formula; symmetry; system; lab value; theory; remark; cell volume per atom [A^3/atom]
zinc-blende GaBi; F-43m; +1% uniaxial strain along [110]; -; PET-OMAD-S (machine-learned potential); -; 31.8
tetragonal PbVO3; -; -; volume = 13.45 Å³/atom (90 K, diffraction); GGA-PBEsol; -; 13.3
alpha-WB; I41/amd; -3% uniaxial strain along [001]; unstrained WB (I41/amd): volume = 10.27 Å³/atom (diffraction); GGA-PBEsol; -; 10.1
InGa3Al2P6; Cm; +2.4% biaxial strain in the (100) plane; -; GGA-PBE; -; 22.5
BiSbTe3; R3m; -; -; MACE-MPA-0 (machine-learned potential); doubtful: it relaxed to a cell whose proportions differ from the given one's by over 8%; 32.9
VSnS4; Imma; -; -; GGA-PBEsol; -; 20.9
InAl3O6; Cm; -; -; MACE-MPA-0 (machine-learned potential); -; 10.7
HZO; P4/nbm; -; -; GGA-PBEsol; -; 10.8
LiMoS2; R-3m; -; LiMoS2 (P-1): volume = 15.02 Å³/atom (diffraction); GGA-PBEsol; -; 14.9
SnGeTe2; R-3m; +2% uniaxial strain along [11-20]; -; GGA-PBEsol; -; 28.6
WCrN2; P3m1; -; -; MACE-MPA-0 (machine-learned potential); doubtful: it relaxed to a cell whose proportions differ from the given one's by over 8%; 10.5
Li2NiCo3O8; R3m; at 4.5 gigapascals; -; GGA-PBE; -; 9.1
HfTa4NbC6; P3m1; uniaxial strain ε = +2.4% along [11-20]; -; GGA-PBEsol; -; 11.3
InScN2; P4/mmm; -; -; MACE-MPA-0 (machine-learned potential); -; 12.3
hafnium mononitride; P6_3mc; -; HfN (Fm-3m): volume = 11.53 Å³/atom (diffraction); GGA-PBE; -; 15.0
Na3Cl2Br; Immm; -; -; GGA-PBE; -; 24.4
rock salt chromium mononitride; Fm-3m; -; volume = 8.92 Å³/atom (diffraction); MACE-MPA-0 (machine-learned potential); not the ground state; 8.7
Ti6SiSb; P-6m2; at 7.5 gigapascals; -; MACE-MPA-0 (machine-learned potential); -; 15.8
W3Re; Immm; uniaxial strain ε = -0.8% along [010]; -; EAM (force field); -; 15.1
TaFe3; Fm-3m; -; -; WC; -; 12.5
4H-germanium; -; -; Ge (Fd-3m): volume = 22.63 Å³/atom (298 K, diffraction); PET-OMat-S (machine-learned potential); -; 24.0
Ge5Se4Te; C2/m; at 1 gigapascals; -; PET-OMat-S (machine-learned potential); -; 23.2
AgAl; P-6m2; -; AgAl (R-3m): volume = 17.18 Å³/atom (diffraction); PET-OMat-S (machine-learned potential); -; 16.8
NaZn2Ga2; I4/mmm; -; -; LDA; -; 17.6
TiSi3O8; P3m1; -; -; MACE-MPA-0 (machine-learned potential); -; 19.0
ScGa2N3; P3m1; -; -; LDA; -; 11.9
zirconium diselenide; P-3m1; uniaxial strain ε = -2% along [1-100]; -; PBE+D3(BJ); -; 23.9
AgCuHgI4; P222; +2.4% (100) biaxial strain; -; GGA-PBE; -; 38.3
Ga6AlSb7; Cm; -; -; PET-OMat-S (machine-learned potential); -; 30.0
NaBiTi2O6; P4mm; at 8 GPa; -; LDA; -; 11.0
MnP-type nickel monosilicide; Pnma; +0.5% (001) biaxial strain; unstrained NiSi (Pnma): volume = 12.10 Å³/atom (diffraction); MACE-MPA-0 (machine-learned potential); -; 12.1
TaTi7Si8; Pmmm; -; -; vdW-DF2; -; 15.9